First-principles data

| Crystal | Symmetry | measured | Theory | Volume [Å³ per atom] |
|---|---|---|---|---|
| layered alpha-lithium metaaluminate | - | LiAlO2 (P41212): volume = 10.52 Å³/atom (diffraction) | r²SCAN | 8.0 |
| erbium nickel boride Er3Ni7B2 | P63/mmc | volume = 13.11 Å³/atom (diffraction) | r²SCAN | 12.8 |
| zinc molybdenum nitride ZnMoN2 | P63mc | - | r²SCAN | 10.5 |
| yttrium rhodium gold silicide YRhAuSi | Cmcm | - | PBEsol | 18.3 |
| Heusler Ru2FeSn | - | volume = 14.91 Å³/atom (diffraction) | r²SCAN | 14.8 |
| titanium niobium carbide Ti3NbC4 | I4/mmm | - | r²SCAN | 10.4 |
| intermetallic Fe3Pt13 | Amm2 | - | r²SCAN | 14.9 |
| Ag15Be8AuGe8O32 | I-4 | - | HSE06 | 11.9 |
| Sr7Pt7ScGaF48 | P1 | - | r²SCAN | 15.1 |
| In2SeS2 | Cc | - | r2SCAN+rVV10 | 26.4 |
| nickel titanium oxide NiTi2O5 | Cmcm | - | HSE06 | 11.2 |
| barium hafnium tin oxide Ba2HfSnO6 | Fm-3m | - | HSE06 | 14.2 |
| Zr3C2Sb | P63/mmc | - | r²SCAN | 16.3 |
| intermetallic Ta2ReCo | Fm-3m | - | r²SCAN | 15.5 |
| HfTaMoC3 | Cmcm | - | r²SCAN | 11.2 |
| Au3SbS3 | R3c | - | r²SCAN | 22.9 |